Simulation summary

At the rev-vdW-DF2 level, W2MoTa (F-43m) shows a density of electronic states g(E) within roughly 0.2 eV on either side of the Fermi level of 0.430 states/eV per atom, a Fermi velocity averaged over the Fermi surface of 7.530 10⁵ m/s, a G_VRH of 124.1 GPa, a Hill Young's modulus EH of 323.5 GPa, an elastic constant C11 of 473.8 GPa and an elastic constant C12 of 175.0 GPa.
At the PET-OMat-S (machine-learned potential) level, MoW2O9 (Cmmm) (-3% equibiaxial strain in (010)) shows a strain energy of 41.56 meV atom⁻¹ and a mean in-plane stress (negative in compression) of -15.15 GPa.
At the PBE level, Ga2Au (I4/mcm) shows a theoretical E_gap of 0.00 eV. In experiments on Ga2Au (CaF2 type, Fm-3m), the band gap is 0 eV (a metal, no gap).
At the PET-OMat-S+D3(BJ) (machine-learned potential) level, BaPbO3 (Imma) (-0.5% uniaxial strain along [100]) shows an average volume per atom of 16.1 Å³ per atom. As measured, unstrained BaPbO3 (Imma) has a volume of 15.44 Å³/atom (diffraction).
At the PW91 level, ZrSc2BaO6 (P4/mmm) shows a theoretical Eg (direct) of 1.350 eV.
According to SevenNet-0 (machine-learned potential), NiPdGe2 (Pmn21) (+1.2% equibiaxial strain in (001)) has a strain energy of 1.195 meV atom⁻¹ and a mean in-plane stress (negative in compression) of 1.052 GPa.
At the PBEsol level, V2InCuO6 (P4/mmm) shows a formation energy from the elements of -1.65 eV per atom.
According to GW (G₀W₀@PBEsol), ordered In0.5Ga0.5S0.5Se0.5 (R3m) has a theoretical Eg (direct) of 1.706 eV.
At the r2SCAN level, In4Ga3As3Sb4 (Cm) (at 1.5 GPa) shows a length of lattice vector a of 18.93 Å, a b of 4.334 Å, a c-axis length of 10.59 Å, a density of 5.699 g cm⁻³ and a nearest-neighbor distance averaged over all atoms of 2.582 Å.
According to PBE, In2GaBN4 (P3m1) has an electron band mass of 0.12 m_0.
According to PBE, SnCu2O4 (Fd-3m) has a magnetic moment per atom of 0.00 μB per atom.
At the PET-MAD-S 1.6 (machine-learned potential) level, WTi (Cmmm) (-1.5% [010] uniaxial strain) shows a lowest ω_opt(Γ) (< 0 if imaginary) of 140.1 cm^-1.
At the MACE-MPA-0 (machine-learned potential) level, SnSe2 (P63/mmc) (remark: doubtful: it includes the strain energy of another functional's geometry) shows an energy difference ΔE with respect to the octahedral 1T phase of 223.7 meV atom⁻¹.
According to MACE-MPA-0+D3(BJ) (machine-learned potential), ZrCe2O6 (P-3m1) has an average volume per atom of 12.6 Å³ per atom.
According to PBEsol, TaV2MoCN3 (P3m1) (+1.2% biaxial strain in the (0001) plane) has a theoretical E_gap of 0.00 eV.
At the LDA level, OsSbSe (P21/c) (+2.4% equibiaxial strain in (001)) (remark: doubtful) shows an electron band mass of 0.56 m_0.